First-principles data

tetragonal Ir2Pd in #139, ε_[001] = -3%, uniaxial
functional: PET-MAD-S 1.6 (machine-learned potential)
mean atomic volume: 14.3 Å3/atom

thiospinel CuTi2S4, (001)-plane biaxial strain: -1%
functional: MACE-MPA-0 (machine-learned potential)
total energy per atom referenced to zero strain: 1.197 meV/atom
half-trace of the in-plane stress tensor (compression negative): -1.080 GPa

LiI in P63mc
functional: MS2
mean atomic volume: 32.5 Å3/atom
measured: LiI (Fm-3m): volume 27.00 Å³/atom (diffraction)

cubic BaTiO3 in Pm-3m, +3.6% shear strain between [001] and [110]
functional: PBE
total energy per atom referenced to zero strain: 6.237 meV/atom
shear stress τ: 4.274 GPa

LiC in Fm-3m
functional: PBEsol
mean density of states in a window of roughly ±0.2 eV centred on E_F: 0.557 states/eV per atom
average band velocity magnitude at E_F: 5.555 10⁵ m/s
energy relative to the Immm phase: 1949 meV/atom

TaSnS2Se2 in C2/m
functional: PBE+D3(BJ)
formation energy per atom: -0.67 eV per atom

rhombohedral Al7As4Sb3 in #160, (0001)-plane biaxial strain: +0.5%
functional: LDA
mean atomic volume: 25.0 Å3/atom

PbHf2W2S6 in P4/mmm
functional: PBEsol
mean density of states in a window of roughly ±0.4 eV centred on E_F: 0.341 states/eV per atom